First-principles data

crystal & space group & theory & remark & cell volume per atom [Å3/atom] & lab value \\
\hline
M'-lutetium orthotantalate & P2/c & MACE-MPA-0 (machine-learned potential) & doubtful: this method may have relaxed the cell to another structure than the given one & 12.6 & volume 11.92 Å³/atom (diffraction) \\
Be3Se2S & C2/m & PET-OMat-S+D3(BJ) (machine-learned potential) & - & 16.9 & - \\
UNi₂P₂ & I4/mmm & LDA & - & 13.2 & - \\
ordered ScGa₂Al₀.₅In₀.₅O₆ & C2 & MACE-MPA-0 (machine-learned potential) & - & 11.7 & - \\
KV₂Cl₆ & P3̄1m & PBEsol & - & 25.6 & - \\
Ca2BiF & P4/nmm & PBEsol & - & 23.6 & - \\
CrIr5 & P4/mmm & r²SCAN & - & 13.8 & - \\
Nb2Ta3Al & R-3m & r²SCAN & - & 18.1 & - \\
Ra₂Si & Fm3̄m & PET-MAD-S 1.6 (machine-learned potential) & - & 44.5 & - \\
Pt7Cu4 & P-1 & r²SCAN & - & 14.1 & - \\
Ta₅W₄Cu & P4/mmm & PBEsol & - & 16.2 & - \\
Fe₂Pt₂PdNi & Cm & r²SCAN & - & 13.6 & - \\
CoCu₂Al₈ & C2/m & PBEsol & - & 14.8 & - \\
W5Ir4Ni & P4/mmm & PBEsol & - & 14.4 & - \\
ordered Ba₂CdAs₁.₅P₀.₅ & Cm & PET-OMat-S (machine-learned potential) & - & 33.1 & - \\
Ba₂MgAl₂As₄ & C2/m & r²SCAN & - & 25.8 & - \\
ZrAgAl & I4mm & r2SCAN+SOC & - & 18.2 & - \\
NbCo5 & Cmmm & MACE-MPA-0 (machine-learned potential) & - & 11.9 & - \\
Ti2GaC & R-3m & PBEsol & - & 13.4 & - \\
MgLa₂MnO₆ & R3̄ & PBEsol & - & 11.4 & - \\
La2ZrScBiSb & Imm2 & HSEsol & - & 28.3 & - \\
manganese ditelluride & P3̄m1 & r2SCAN+rVV10 & - & 26.3 & MnTe2 (Pa-3): volume 27.89 Å³/atom (diffraction) \\
ordered In₀.₅Al₀.₅P₀.₂₅Sb₀.₇₅ & Cmm2 & HSE06 & - & 29.5 & - \\
TiSnPtSe6 & P312 & rVV10 & - & 24.5 & - \\
WC-type ZrSe & P-6m2 & PBEsol & - & 19.5 & - \\
BaIrPtO₆ & P312 & SevenNet-0 (machine-learned potential) & - & 15.7 & - \\
HfSnS₂Se₂ & P2/m & rev-vdW-DF2 & - & 24.4 & - \\
CrMo₂WPt₄Pd₄ & Pmm2 & MACE-MPA-0 (machine-learned potential) & - & 15.3 & - \\
CuZn₃Ga & Cmcm & PBEsol & - & 14.1 & - \\
KScS₂ & R3̄m & PET-OMAD-S+D3(BJ) (machine-learned potential) & - & 21.3 & volume 22.76 Å³/atom (292 K, diffraction) \\
ordered Ta₀.₅Nb₂.₅Se₁₂I & Cccm & PBEsol & - & 26.3 & - \\
iridium monoboride & P4/nmm & r2SCAN+SOC & - & 10.7 & - \\